Within r2SCAN meta-GGA, NbAs2 in I4/mmm is found to have a bulk modulus B of 145 GPa. Within MACE-MPA-0 (machine-learned potential), Ga₇AlN₃As₅ in Cm is found to have a bulk modulus B of 70 GPa. Cd₂CrO₄ in I4/mmm was studied in PET-OMat-S (machine-learned potential), where its bulk modulus B equals 150 GPa. Experimentally, KCl (Fm-3m) has a bulk modulus of 18 GPa (298 K). Within GGA-PBE, rock-salt KCl in Fm-3m is found to have a bulk modulus B of 16 GPa. Within PET-OMat-S (machine-learned potential), In₂GaB₂P₅ in R3m is found to have a bulk modulus B of 79 GPa. Within MACE-MPA-0 (machine-learned potential), Ni₂Cu₂InGa in P6̄m2 is found to have a bulk modulus B of 134 GPa. Within PET-OMat-S (machine-learned potential), Hf₄Ir₇Co in C2/m is found to have a bulk modulus B of 240 GPa. Within PBE+D4, In2AlNSb2 in P3m1 is found to have a bulk modulus B of 54 GPa. Within MACE-MPA-0 (machine-learned potential), Nb₂Pt₃Co₃ in P4̄m2 is found to have a bulk modulus B of 257 GPa. Within GGA-PBEsol, SnAlS₂F in P4/mmm is found to have a bulk modulus B of 95 GPa. Within MACE-MPA-0 (machine-learned potential), CoNi₂Cu in P2/m is found to have a bulk modulus B of 189 GPa. Experiment gives TlI (Cmcm) a bulk modulus of 17.1 GPa. Within GGA-PBE, NaCl-type TlI is found to have a bulk modulus B of 14 GPa. In experiments on Al (Fm-3m), the bulk modulus is 75 GPa (adiabatic). Within PET-MAD-S 1.6 (machine-learned potential), fcc Al (started as fcc) is found to have a bulk modulus B of 83 GPa. Within PET-OMat-S (machine-learned potential), Zn₂CdHgTe₄ in P4̄2m is found to have a bulk modulus B of 38 GPa. Within GGA-PBE, Li₂CdPb in Fm3̄m is found to have a bulk modulus B of 31 GPa. Within PET-OMat-S (machine-learned potential), Al₂TaNbO₈ in Imm2 is found to have a bulk modulus B of 206 GPa. In experiments on CdTe (zincblende, F-43m), the bulk modulus is 42.4 GPa. Within r2SCAN meta-GGA, hexagonal CdTe is found to have a bulk modulus B of 40 GPa. As measured, Sn3N4 (Fd-3m) has a bulk modulus of 158 GPa (powder, high-pressure X-ray diffraction in argon). Within revPBE+D3(BJ), Sn₃N₄ in I4̄3d is found to have a bulk modulus B of 58 GPa. YFeBC in P4mm was studied in MACE-MPA-0 (machine-learned potential), where its bulk modulus B equals 149 GPa. Within MACE-MPA-0 (machine-learned potential), ZrTiSiGe in Pm is found to have a bulk modulus B of 146 GPa. Within GGA-PBE, MgCd₂ZnTe₄ in I4̄ is found to have a bulk modulus B of 37 GPa. Cu₃CSe in Pmmm was studied in SevenNet-l3i5 (machine-learned potential), where its bulk modulus B equals 91 GPa. Within GGA-PBE, LiPbAs in P4₂/mmc is found to have a bulk modulus B of 33 GPa. Within GFN1-xTB (tight binding), GeSi7 in Amm2 is found to have a bulk modulus B of 83 GPa.